| Crystal | Space group | System | Method | Result | experiment |
|---|---|---|---|---|---|
| hexagonal MnCuS2 | P63/mmc | constrained to the CuCoS2 lattice | r²SCAN | D(E) averaged from about 0.2 eV below to about 0.2 eV above E_F 0.451 states/eV per atom; spin polarisation near the Fermi level 43.46 %; maximum local spin moment 3.405 μ_B | - |
| monoclinic Co3RbO6 | C2/m | -1% isotropic strain within the (010) plane | BEEF-vdW | net magnetic moment μ 0.2 μB/atom | - |
| V2Co | I4/mcm | - | HSE | atomic volume 12 Å3/atom | - |
| tetragonal V3B2 | P4/mbm | - | vdW-DF-cx | D(E) averaged from about 0.2 eV below to about 0.2 eV above E_F 0.371 states/eV per atom | - |
| kyanite (Al2SiO5) | P-1 | - | GGA-PBEsol | hole conductivity effective mass (directional harmonic mean) 2.392 m_0 | - |
| TaSSe | - | 2D slab, constrained to the MoSSe lattice | DFT-LDA | D(E) averaged from about 0.2 eV below to about 0.2 eV above E_F 0.912 states/eV per atom | - |
| rhombohedral AlB6As7 | R3 | - | GGA-PBEsol | shear modulus (VRH average) 101.5 GPa; Young's modulus (Voigt–Reuss–Hill average) 239.7 GPa; C11 269.4 GPa; C12 55.84 GPa; C13 46.54 GPa | - |
| MgTi3Co4 | R-3m | - | SevenNet-0 (machine-learned potential) | lowest Γ-point phonon frequency excluding acoustic modes (imaginary reported as negative) 88.97 1/cm | - |
| NiTaF6 | Fm-3m | - | r2SCAN+rVV10 | D(E) averaged from about 0.2 eV below to about 0.2 eV above E_F 1.470 states/eV per atom; spin polarisation near the Fermi level 31.41 %; maximum local spin moment 1.459 μ_B | - |
| rhombohedral FeRh4 | R-3m | - | PBEsol+DMFT | largest long-lived d-shell local moment in the paramagnetic state 2.222 μ_B; max. instantaneous d moment 2.651 μ_B | - |
| tetragonal NiPt2Fe | P4/mmm | -1.5% isotropic strain within the (001) plane | rMS-RPBEl | atomic volume 13 Å3/atom | - |
| tetragonal Al4CoRh2 | P4/mmm | - | rev-vdW-DF2 | atomic volume 14 Å3/atom | - |
| rutile SnO2 | P42/mnm | +1.6% uniaxial strain along [110], other dimensions held | HISS | computed bandgap 4.2 eV | unstrained SnO2 (P42/mnm): band gap 3.6 eV (bulk) |
| La2Ru3CoAl4 | P-4m2 | on the lattice of La2Ru3CoGa4 | PET-OMat-S (machine-learned potential) | C44 20.15 GPa; ν_VRH 0.367; polycrystalline longitudinal sound velocity 4.566 km/s; v_t (polycrystal) 2.094 km/s; θ_D from the mean sound velocity 263.9 K | - |
| rhombohedral InTi2N | R-3m | - | HSE | C13 90.59 GPa; C33 282.1 GPa; C44 82.20 GPa; ν_VRH 0.246; polycrystalline longitudinal sound velocity 6.611 km/s; v_t (polycrystal) 3.839 km/s | - |
| tetragonal CuPd5P | P4/mmm | - | HSE12s | D(E) averaged from about 0.2 eV below to about 0.2 eV above E_F 0.276 states/eV per atom | - |
| hexagonal Zr2SiC | P63/mmc | - | SG4 | atomic volume 16 Å3/atom | - |
| KCrTeO6 | P312 | at 5 GPa | PBEsol0 | computed bandgap 3.1 eV | - |
| ZnSc4As4S | R3m | - | PET-OMAD-S (machine-learned potential) | atomic volume 26 Å3/atom | - |
| Ga2TeSe | P63mc | +0.8% biaxial strain in the (0001) plane | HSE06@PBE | computed bandgap 0.9 eV | GaTe0.5Se0.5 (alloy, monoclinic, C2/m): band gap 1.8 eV (nanostructure, photoluminescence) |
| orthorhombic Sc4AsSe3 | Cmmm | uniaxial [010] strain of +3% | GGA-PBEsol | atomic volume 20 Å3/atom | - |
| cubic BiMg6SbN | F-43m | +3% isotropic strain within the (001) plane | LAK | D(E) averaged from about 0.2 eV below to about 0.2 eV above E_F 0.335 states/eV per atom | - |
| tetragonal Mg2PdY3 | P4/mmm | - | PET-OMat-S (machine-learned potential) | lowest Γ-point phonon frequency excluding acoustic modes (imaginary reported as negative) 64.76 1/cm | - |
| CF3I | Cmce | at 1.5 GPa | r2SCAN+D3(BJ) | average electron effective mass 6.76 m_0 | - |